{"compound": "sidorenkite (CMnNa3O7P)", "system": "-1.6% uniaxial strain along [010]", "method": "MACE-MPA-0 (machine-learned potential)", "volume [Å³ per atom]": 12, "lab value": "unstrained CMnNa3O7P (P21/m): volume = 12.01 Å³/atom (300 K, diffraction)"}
{"compound": "3R-copper indium oxide", "method": "r²SCAN", "shear modulus (Hill average) [GPa]": 39.67, "Young's modulus (Hill average) [GPa]": 108.8, "elastic constant C11 [GPa]": 190.1, "elastic constant C13 [GPa]": 109.7, "elastic constant C33 [GPa]": 349.7}
{"compound": "S4SnTi", "space_group": "P3m1, no. 156", "method": "PBE+D3(BJ)", "remark": "doubtful", "hole mass (harmonic mean over directions) [m_e]": 0.764}
{"compound": "FeNi6Pt", "space_group": "Fm-3m, no. 225", "system": "+2% biaxial strain in the (111) plane", "method": "MACE-MPA-0 (machine-learned potential)", "energy relative to the unstrained cell [meV/atom]": 11.67, "mean in-plane stress, positive in tension [GPa]": 7.536}
{"compound": "phosphorus pentaselenide", "space_group": "Fdd2, no. 43", "method": "r²SCAN", "hole mass (harmonic mean over directions) [m_e]": 0.951}
{"compound": "ordered Ba0.5Sr0.5ZrO3", "space_group": "R3m, no. 160", "system": "+0.75% biaxial strain in the (0001) plane", "method": "HSE06@PBE", "calculated band gap [eV]": 5.1}
{"compound": "high-temperature hexagonal cesium copper trichloride", "system": "at 2 GPa", "method": "GGA-PBE", "change in volume [%]": -9.835}
{"compound": "Heusler InMgNi2", "method": "MACE-MPA-0 (machine-learned potential)", "volume [Å³ per atom]": 15}
{"compound": "sodium niobate", "space_group": "Amm2, no. 38", "system": "-2% uniaxial strain along [010]", "method": "GGA-PBE", "energy relative to the unstrained cell [meV/atom]": 3.075, "uniaxial stress, positive in tension [GPa]": -3.800}
{"compound": "Ag3CuSn4", "space_group": "P-3m1, no. 164", "method": "GGA-PBE", "bulk modulus [GPa]": 64}
{"compound": "ordered Ta0.5Nb0.5C", "space_group": "P4/mmm, no. 123", "method": "optB86b-vdW", "density of states within about 0.2 eV of the Fermi level [states/eV per atom]": 0.343, "mean Fermi velocity [10⁵ m/s]": 8.479}
{"compound": "Li4NiO8Ru3", "space_group": "R-3m, no. 166", "method": "GGA-PBEsol", "density [g/cm³]": 5.982, "mean distance to the nearest neighbour [Å]": 2.059, "lattice constant a [Å]": 5.822, "lattice constant c [Å]": 14.68, "mean distance from the Ru site to its 6 nearest neighbours [Å]": 2.050}
{"compound": "yttrium orthoaluminate", "space_group": "R-3c, no. 167", "method": "r²SCAN", "density [g/cm³]": 5.396, "mean distance to the nearest neighbour [Å]": 1.959, "lattice constant a [Å]": 5.259, "lattice constant c [Å]": 12.63, "shortest distance from Al to another atom [Å]": 1.887, "lab value": "YAlO3 (perovskite, Pnma): density = 5.37 g/cm³ (single crystal)"}
{"compound": "ordered Ga0.75Al0.25N", "space_group": "Pm, no. 6", "system": "at 20 GPa", "method": "HSE06@PBE", "calculated band gap [eV]": 4.5, "lab value": "Ga0.75Al0.25N (alloy, amorphous): optical gap = 4.1 eV (film, from transmission cutoff near 300 nm, UV-visible transmission)"}
{"compound": "ordered Sc0.375In0.25Al0.375N", "space_group": "C2/m, no. 12", "system": "C2/m order with 33% unlike pairs", "method": "GGA-PBEsol", "calculated band gap [eV]": 1.2}
{"compound": "Lu2PCl2Br", "space_group": "P2/m", "system": "on the lattice of Sc2PCl2Br", "method": "PBE+D3(BJ)", "calculated smallest direct gap [eV]": 1.441}
{"compound": "NbW3S8", "space_group": "P63/mmc", "method": "GFN1-xTB (tight binding)", "volume [Å³ per atom]": 17}
{"compound": "NbReS2Se2", "space_group": "P-6m2, no. 187", "system": "+3% biaxial strain in the (0001) plane", "method": "LDA", "density of states within about 0.2 eV of the Fermi level [states/eV per atom]": 0.692}
{"compound": "ZrSnO4", "space_group": "Cmmm", "method": "PW91", "hole mass (harmonic mean over directions) [m_e]": 1.620}
{"compound": "LaLuO6Y2", "space_group": "P3m1, no. 156", "method": "MACE-MPA-0 (machine-learned potential)", "volume [Å³ per atom]": 14}
{"compound": "Co2Ni3Pd2Pt", "space_group": "Pmm2, no. 25", "method": "EAM (force field)", "lowest optical phonon at the zone centre (negative if imaginary) [cm⁻¹]": 100.3}
{"compound": "tantala", "space_group": "Cmmm, no. 65", "system": "+1.5% biaxial strain in the (001) plane", "method": "revPBE", "lowest optical phonon at the zone centre (negative if imaginary) [cm⁻¹]": -75.56, "mean electronic relative permittivity": 5.370, "long-wavelength refractive index (mean over directions)": 2.317, "lab value": "unstrained Ta2O5 (phase not stated): electronic permittivity = 4.84 (from refractive index squared), refractive index = 2.24 (single crystal, at 514.5 nm)"}
{"compound": "Fe2Ni3", "space_group": "R-3m", "system": "+1.5% biaxial strain in the (0001) plane", "method": "GGA-PBE", "magnetic moment [μB per atom]": 1.4, "lab value": "unstrained Fe0.4Ni0.6 (alloy, Fm-3m): saturation moment per atom = 1.5 μB (magnetisation)"}
{"compound": "NaCuHBr2", "space_group": "Pmmm", "system": "at 5 GPa", "method": "GGA-PBE", "volume [Å³ per atom]": 17}
{"compound": "ordered In0.75Ga0.25P0.75As0.25", "space_group": "R3m, no. 160", "system": "+2% biaxial strain in the (0001) plane", "method": "GFN1-xTB (tight binding)", "volume [Å³ per atom]": 26}
{"compound": "ordered MgSe0.5S0.5", "space_group": "P-4m2, no. 115", "method": "PET-MAD-S 1.6+D3(BJ) (machine-learned potential)", "shear modulus (Hill average) [GPa]": 18.83, "Young's modulus (Hill average) [GPa]": 50.54, "elastic constant C11 [GPa]": 85.98, "elastic constant C12 [GPa]": 28.54, "elastic constant C13 [GPa]": 46.39, "elastic constant C33 [GPa]": 66.36}
{"compound": "CsLuO8S2", "space_group": "C2/m, no. 12", "system": "+1% biaxial strain in the (100) plane", "method": "GGA-PBE", "volume [Å³ per atom]": 19}
{"compound": "ordered W0.5Mo0.5Se0.75Te1.25", "space_group": "Pm, no. 6", "system": "+1.5% biaxial strain in the (001) plane", "method": "optB88-vdW", "density of states within about 0.4 eV of the Fermi level [states/eV per atom]": 0.323}
{"compound": "CsCl-type iron monoaluminide", "method": "r²SCAN", "density of states within about 0.2 eV of the Fermi level [states/eV per atom]": 1.417, "mean Fermi velocity [10⁵ m/s]": 2.865, "spin polarisation near the Fermi level [%]": -70.09, "largest spin moment on one atom [μB]": 1.981, "lab value": "ordered moment = 0 μB (for Fe)"}
{"compound": "SnSiO4", "space_group": "P21", "system": "-0.5% biaxial strain in the (010) plane", "method": "rigid-ion Morse (force field)", "remark": "doubtful: it relaxed to a cell whose proportions differ from the given one's by over 8%", "energy relative to the unstrained cell [meV/atom]": 0.104, "mean in-plane stress, positive in tension [GPa]": -0.249}
{"compound": "Bi3GeInTe7", "space_group": "P3m1, no. 156", "system": "at 1 GPa", "method": "rVV10", "lattice constant a [Å]": 4.402, "lattice constant c [Å]": 23.72, "density [g/cm³]": 7.122, "mean distance to the nearest neighbour [Å]": 3.071, "shortest distance from Ge to its first shell of neighbours [Å]": 3.029, "longest distance from Ge to its first shell of neighbours [Å]": 3.047}
{"compound": "YPt2InSb", "space_group": "P4/nmm", "method": "GGA-PBEsol", "formation energy [eV per atom]": -0.6}